Formula & Symmetry & Case & Functional & Volume [Å³/atom] & lab value \\
\hline
trigonal ZrCu$_2$P$_2$ & P$\bar{3}$m1, trigonal & - & r2SCAN+rVV10 & 15.3 & - \\
trigonal Cs$_3$Rh$_2$I$_9$ & P$\bar{3}$m1, trigonal & - & r2SCAN+rVV10 & 37.9 & - \\
Li2HfF6 & P-31m & - & r²SCAN & 10.8 & volume 11.06 Å³/atom (293 K, diffraction) \\
Ti$_3$AlC$_2$ MAX phase & - & - & GGA-PBEsol & 12.4 & - \\
rhombohedral TaSeS & R3m, rhombohedral & - & r2SCAN+rVV10 & 20.9 & - \\
orthorhombic LiBaIn$_2$I$_5$ & Cmc2$_1$, orthorhombic & - & r2SCAN+rVV10 & 38.0 & - \\
orthorhombic Li$_2$SiS$_3$ & Cmc2$_1$, orthorhombic & - & r2SCAN+rVV10 & 19.3 & - \\
orthorhombic HfSnO$_4$ & Cmmm, orthorhombic & - & r²SCAN & 12.3 & - \\
trigonal YBCl & P$\bar{3}$m1, trigonal & - & r2SCAN+rVV10 & 18.0 & - \\
CaThPt3 & Cmmm & no spin & r2SCAN+rVV10 & 21.3 & - \\
monoclinic CsBaInTe$_3$ & P2$_1$/m, monoclinic & - & DFT-LDA & 40.7 & - \\
B3 BeSe & - & - & r²SCAN & 17.2 & - \\
rhombohedral Sr$_3$YGaO$_6$ & R$\bar{3}$c, rhombohedral & - & r²SCAN & 14.2 & - \\
Mg3Ti2O5 & P-3m1 & - & r²SCAN & 9.3 & - \\
cubic La$_2$CrH$_6$ & Fm$\bar{3}$m, cubic & - & r²SCAN & 11.3 & - \\
hexagonal SrCu & P6$_3$/mmc, hexagonal & - & r²SCAN & 31.2 & - \\
monoclinic BiHg$_2$F$_7$ & Cm, monoclinic & - & r²SCAN & 13.5 & - \\
tetragonal NpIr$_2$Si$_2$ & I4/mmm, tetragonal & - & r²SCAN & 16.8 & - \\
SmPd2P2 & I4/mmm, #139 & - & r²SCAN & 16.8 & - \\
CeAs & Fm-3m & - & GGA-PBE & 26.8 & volume 27.82 Å³/atom (diffraction) \\
rhombohedral ordered Sc$_{0.5}$Al$_{0.5}$N & R$\bar{3}$m, rhombohedral & - & r²SCAN & 9.8 & - \\
orthorhombic ScIr$_2$B$_2$ & Fddd, orthorhombic & - & r²SCAN & 13.8 & - \\
Th2TlC2Te2 & C2/m & - & r²SCAN & 26.5 & - \\
hexagonal Ca$_2$CuZn$_2$P$_3$ & P6$_3$/mmc, hexagonal & - & r2SCAN+rVV10 & 18.5 & volume 19.04 Å³/atom (diffraction) \\
orthorhombic BaBiO$_2$I & Cmcm, orthorhombic & - & vdW-DF3-opt2 & 24.9 & volume 24.69 Å³/atom (diffraction) \\
K2Ti2As2H & I4/mmm & - & r2SCAN+rVV10 & 20.5 & - \\
trigonal SrGaGeH & P3m1, trigonal & - & r²SCAN & 19.2 & - \\
Cs4Au7Sn2 & R-3m & - & GGA-PBE & 32.9 & volume 30.41 Å³/atom (diffraction) \\
monoclinic SbO(PO$_4$) & C2/c, monoclinic & - & r2SCAN+rVV10 & 12.3 & volume 12.35 Å³/atom (diffraction) \\
BaCdO2 & Pnma & - & r2SCAN+rVV10 & 16.7 & volume 16.86 Å³/atom (diffraction) \\
tetragonal LaLuAs & I4/mmm, tetragonal & - & r2SCAN+rVV10 & 26.2 & - \\
orthorhombic RbKCuP & Pnma, orthorhombic & - & r2SCAN+rVV10 & 26.9 & - \\